DFT (PBEsol) gives KO2Cl (space group Cmcm) a V/N of 17.8 Å3/atom. In experiments on it, the volume is 18.07 Å³/atom (293 K, diffraction).